Calculated properties

PBE+D3(BJ) gives ordered MoS1.75Se0.25 (Pm) (uniaxially strained by +2.25% along [010]) an E_strain of 5.286 meV/atom and a stress along the uniaxial loading direction (positive for tension) of 4.332 GPa.
GGA-PBE gives Pb2ZrTiO6 (Pmm2) (-1% biaxial strain in the (001) plane) a theoretical smallest direct gap of 2.364 eV.
GGA-PBE gives CoAg3 (Pmm2) a formation energy per atom of 0.3 eV per atom.
PET-OMAD-S (machine-learned potential) gives CuPt-ordered In0.5Ga0.5Sb a cell volume per atom of 32 Å^3/atom.
GGA-PBEsol gives ScCd4 (I4/m) (uniaxially strained by -2% along [001]) an a-axis lattice constant of 6.760 Å, a lattice parameter c of 4.468 Å, a density ρ of 8.046 g/cc, a nearest-neighbor distance averaged over all atoms of 2.954 Å, a shortest Sc–neighbor distance in the first coordination shell of 3.062 Å and a longest center-to-vertex distance in the Sc coordination polyhedron of 3.143 Å.
PBEsol+D3(BJ) predicts that ordered Cd0.5Zn0.5Te (P-4m2) has a theoretical smallest direct gap of 1.135 eV.
Tersoff (force field) gives GeSi2 (Imm2) (at 0.5 GPa) a lowest q = 0 optical phonon frequency ν_opt (minus sign if imaginary) of 153.2 cm⁻¹.
GGA-PBE gives ordered PbS0.5Se0.5 (P4/mmm) (-1.2% isotropic strain within the (001) plane) a cell volume per atom of 28 Å^3/atom.
r²SCAN+rVV10 predicts that Na2HPO4 (P2_1) (uniaxially strained by -1% along [010]) has a theoretical band gap of 5.6 eV.
HSE06@PBE predicts that a sheet of Ge2SSe (+2.4% biaxial strain in its plane) has a theoretical smallest direct gap of 1.949 eV.
GGA-PBE predicts that TaW4GeSi9 (I4mm) (biaxially strained by +1% in the (001) plane, cell otherwise fixed) has a density of states within about 0.4 eV of the Fermi energy of 0.203 states/eV per atom, an E_strain of 4.204 meV/atom and a mean in-plane normal stress in the tension-positive convention of 4.725 GPa.
GGA-PBEsol predicts that FeAu7 (I4/mmm) (uniaxially strained by +2% along [110]) has an a-axis lattice constant of 5.791 Å, a lattice parameter c of 7.909 Å, a density ρ of 17.96 g/cc, a nearest-neighbor distance averaged over all atoms of 2.836 Å, a shortest Fe–neighbor distance in the first coordination shell of 2.836 Å and a longest center-to-vertex distance in the Fe coordination polyhedron of 2.896 Å.
r²SCAN gives KAlZr2O6 (Amm2) (Amm2 starting geometry) a cell volume per atom of 18 Å^3/atom.
GGA-PBEsol gives TiHf2NbO8 (P2) (uniaxially strained by +0.75% along [010]) a magnetic moment per atom of 0.1 Bohr magnetons per atom.
DFT-LDA predicts that MgHfO3 (Cm) has a theoretical band gap of 3.5 eV.
GGA-PBE predicts that ordered In0.2Ga0.2Al0.6As (R3m) (+1.5% isotropic strain within the (0001) plane) has an E_strain of 4.636 meV/atom and a mean in-plane normal stress in the tension-positive convention of 1.954 GPa.
GGA-PBEsol gives Al3Sn (P6_3/mmc) a density ρ of 4.351 g/cc, a nearest-neighbor distance averaged over all atoms of 2.905 Å, an a-axis lattice constant of 5.962 Å, a lattice parameter c of 4.951 Å and an average Al-site bond length (12 nearest neighbors) of 2.993 Å.
GGA-PBEsol predicts that In2Al3As5 (C2) (-1.5% biaxial strain in the (001) plane) has an orientationally averaged effective hole mass (harmonic average) of 0.187 m_0, an E_strain of 4.045 meV/atom and a mean in-plane normal stress in the tension-positive convention of -1.746 GPa.
GGA-PBE predicts that FeGa2Te4 (P-42m) (+2% isotropic strain within the (001) plane) has a cell volume per atom of 32 Å^3/atom.
GGA-PBEsol predicts that Ba2ZrSnO6 (P4/mmm) (-3% uniaxial strain along [001]) has an E_strain of 12.27 meV/atom and a stress along the uniaxial loading direction (positive for tension) of -9.238 GPa.
r²SCAN+rVV10 predicts that WAg (Pm-3m) has a cell volume per atom of 16 Å^3/atom.
GGA-PBE gives Mg4S2SeTe (P3m1) (-4.5% biaxial strain in the (0001) plane, other dimensions held) (remark: without LO-TO splitting) an ω_max(Γ) of 417 cm⁻¹.
GGA-PBE predicts that a sheet of CdI2 has an electron affinity of 3.9 eV.
DFT-LDA gives TiMoRh3Co3 (P4mm) a density of states within about 0.2 eV of the Fermi energy of 0.823 states/eV per atom.
GGA-PBEsol predicts that Fe2Co3Ni3 (P4mm) (uniaxially strained by -0.5% along [001]) has a density of states within about 0.2 eV of the Fermi energy of 0.805 states/eV per atom, a spin polarisation near the Fermi level of -52.13 % and a largest local magnetic moment (spin contribution) of 2.688 Bohr magnetons.
GGA-PBE predicts that ScVPSb (P6_3mc) has an a-axis lattice constant of 3.633 Å, a lattice parameter c of 13.07 Å, a density ρ of 5.525 g/cc, a nearest-neighbor distance averaged over all atoms of 2.522 Å, a shortest V–neighbor distance in the first coordination shell of 2.384 Å and a longest center-to-vertex distance in the V coordination polyhedron of 2.384 Å.
GFN1-xTB (tight binding) predicts that Ru3IrO8 (Cmmm) (-1% isotropic strain within the (010) plane) has an E_strain of 2.183 meV/atom and a mean in-plane normal stress in the tension-positive convention of -3.055 GPa.
GGA-PBE gives GaNbCGe (R3m) a density of states within about 0.2 eV of the Fermi energy of 0.434 states/eV per atom and a mean carrier speed at the Fermi energy of 6.049 10⁵ m/s.
non-SCC DFTB (tight binding) predicts that orthorhombic tridymite (SiO2) (C2221) (+1.5% uniaxial strain along [010]) has a cell volume per atom of 14 Å^3/atom. Experiment gives unstrained SiO2 (C2221) a volume of 15.08 Å³/atom (diffraction).
GGA-PBEsol gives Sn3Bi2 (Pn-3m) (at 1 GPa) a cell volume per atom of 36 Å^3/atom.
GFN1-xTB (tight binding) predicts that Mo3SnS5Se3 (P3m1) (remark: doubtful: it relaxed to a cell whose proportions differ from the given one's by over 8%) has a cell volume per atom of 18 Å^3/atom.
HSE predicts that SrTiO3 (P4mm) has a theoretical band gap of 3.4 eV. As measured, SrTiO3 (perovskite) has a band gap of 3.2 eV (indirect, approximate).